Simulation summary

compound & space group & system & method & remark & result & observed \\
\hline
CdZnSSe & R3m, #160 & ε_biax = +0.5% in the (0001) plane & DFT-PBEsol & - & length of lattice vector a 4.036 Å; length of lattice vector c 20.05 Å; calculated density 5.087 g/cm³; average nearest-neighbour interatomic distance 2.443 Å; shortest Zn nearest-neighbour distance 2.417 Å; longest Zn bond length in the first coordination shell 2.431 Å & - \\
GeC5Si2 & Cm, #8 & ε_[100] = +2%, uniaxial & DFT-PBE & - & mean atomic volume 9.8 Å^3/atom & - \\
TaSi3C2Ge2 & Cmm2, #35 & at 5 gigapascals & DFT-PBEsol & - & mean atomic volume 14.5 Å^3/atom & - \\
RbMg4ScAs4 & P2/m, #10 & ε_biax = +1% in the (001) plane & DFT-PBE & - & computed direct band gap 0.561 eV & - \\
Ni2PCl & P3m1, #156 & - & DFT-PBEsol & - & length of lattice vector a 3.105 Å; length of lattice vector c 7.051 Å; calculated density 5.186 g/cm³; average nearest-neighbour interatomic distance 2.147 Å & - \\
Co7PtPd6 & P4/mmm & at 12 GPa & DFT-PBEsol & - & length of lattice vector a 2.592 Å; length of lattice vector c 25.21 Å; calculated density 12.22 g/cm³; average nearest-neighbour interatomic distance 2.568 Å; shortest Co nearest-neighbour distance 2.564 Å; longest Co bond length in the first coordination shell 2.592 Å & - \\
Cd4HgTe5 & Imm2, #44 & - & DFT-PBE & doubtful: the gap is so narrow that the bands may be inverted & orientationally averaged effective hole mass (harmonic average) 0.076 m_0 & - \\
In3Li5O4 & P2 & - & DFT-r2SCAN & - & calculated density 3.926 g/cm³; average nearest-neighbour interatomic distance 1.876 Å; length of lattice vector a 4.807 Å; b-axis length 7.357 Å; length of lattice vector c 5.316 Å; β angle of the conventional unit cell 94.47 deg & - \\
NaNbO3 (sodium niobium oxide) & R3c, #161 & - & DFT-PBEsol & - & computed energy band gap 2.69 eV & NaNbO3 (Pbcm): band gap = 3.78 eV (295 K, spectroscopic ellipsometry) \\
NaCa2LaTi4O12 & P-42m, #111 & ε_biax = +0.8% in the (100) plane & rev-vdW-DF2 & - & electron effective mass 0.69 m_0 & - \\
HfPtSi & Pnma, #62 & ε_[001] = -3%, uniaxial & DFT-PBEsol & - & length of lattice vector a 6.593 Å; b-axis length 3.912 Å; length of lattice vector c 7.286 Å; calculated density 14.20 g/cm³; average nearest-neighbour interatomic distance 2.513 Å; shortest Si nearest-neighbour distance 2.423 Å & HfPtSi (Pnma): a = 6.549, b = 3.883, c = 7.506 Å (powder XRD, on the paper's own axes) \\
CsSc3Au2Te6 & C2/m & -0.75% uniaxial strain along [010] & DFT (LDA) & - & mean atomic volume 28.7 Å^3/atom & - \\
GaAlAs2 & P-3m1 & - & optB88-vdW & - & mean atomic volume 20.1 Å^3/atom & - \\
RbNaSeO4 & P-3m1, #164 & - & mBJ & - & computed direct band gap 6.477 eV & - \\
GeSi4 & R3m, #160 & ε_[11-20] = -1.5%, uniaxial & DFT-PBEsol & - & mean atomic volume 20.3 Å^3/atom & - \\
BiFeO3 & P4mm & -0.8% biaxial strain in the (001) plane & mBJ & - & computed energy band gap 2.33 eV & - \\